First-principles data

r²SCAN+rVV10 run on SnSb2Te4 [R-3m, No. 166] finished: volume = 32.5 Å³/atom [experiment: volume 31.94 Å³/atom (diffraction)]
r²SCAN run on RhPtSn2 [Pmc21, No. 26] finished: volume = 19.2 Å³/atom
r²SCAN run on C14 Laves phase MgZn2 finished: volume = 16.0 Å³/atom [experiment: volume 16.23 Å³/atom (diffraction)]
r²SCAN run on AgCu2InS4 [I-42m, No. 121] finished: volume = 20.5 Å³/atom
r²SCAN run on Mn7GeN2 [P4/mmm] finished: volume = 12.7 Å³/atom
r²SCAN run on MoNiAs2 [P63/mmc, No. 194] finished: volume = 15.2 Å³/atom
r²SCAN+rVV10 run on C7H10N2O [Pca21] finished: volume = 8.2 Å³/atom
r²SCAN run on Ag2BiTeO6 [R-3, No. 148] finished: volume = 13.3 Å³/atom
r²SCAN+U run on KCeF4 [Pnma] finished: volume = 15.5 Å³/atom
r²SCAN+rVV10 run on C16H16CoN2O4 [P-1] finished: volume = 8.9 Å³/atom
r²SCAN run on MgPtAu2 [I-4m2] finished: volume = 16.5 Å³/atom
r²SCAN run on Sc3CoAl [C2/m, No. 12] finished: volume = 19.1 Å³/atom
r²SCAN run on Ti2Fe3Si4 [Cmce] finished: volume = 12.6 Å³/atom
r²SCAN+rVV10 run on Cs3TlCa2Cl9 [P-3m1, No. 164] finished: volume = 31.8 Å³/atom
r²SCAN run on Mg3AuZn2 [P4/mmm, No. 123] finished: volume = 17.4 Å³/atom
r²SCAN run on CuCoSe4 [P2/m, No. 10] finished: volume = 19.4 Å³/atom
r²SCAN+rVV10 run on NaPb2BiCl8 [P2/m, No. 10] finished: volume = 29.9 Å³/atom
r²SCAN run on Y6GaSe3S2 [C2/m] finished: volume = 23.5 Å³/atom
r²SCAN run on Y2ScAu [Imm2, No. 44] finished: volume = 26.0 Å³/atom
r²SCAN run on LaAg2Sn [P63/mmc] finished: volume = 24.2 Å³/atom
r²SCAN run on K2EuF5 [Pnma, No. 62] finished: volume = 16.4 Å³/atom
r²SCAN run on Rb2LiCoH6 [P-3m1, No. 164] finished: volume = 13.9 Å³/atom
r²SCAN run on ScRuCuGa [F-43m, No. 216] finished: volume = 14.7 Å³/atom
r²SCAN run on KAlAs2O7 [P-1] finished: volume = 13.4 Å³/atom [experiment: volume 13.33 Å³/atom (293 K, diffraction)]
r²SCAN run on GdPuMn2As2O2 [P4mm] finished: volume = 17.7 Å³/atom
r²SCAN+rVV10 run on Rb2PtAs2S6 [P-3] finished: volume = 24.7 Å³/atom
r²SCAN+rVV10 run on Bi2Se2S [Immm, No. 71] finished: volume = 29.1 Å³/atom
r²SCAN+rVV10 run on C22H38O6 [P1, No. 1] finished: volume = 7.7 Å³/atom
r²SCAN run on Rh2IrZn [P4/mmm] finished: volume = 13.7 Å³/atom
r²SCAN run on KTl2PaF8 [I-4m2, No. 119] finished: volume = 18.7 Å³/atom
r²SCAN run on ZrTi5Fe6 [Cmmm, No. 65] finished: volume = 13.2 Å³/atom
r²SCAN+U run on NpTi2O6 [C2/m, No. 12] finished: volume = 12.4 Å³/atom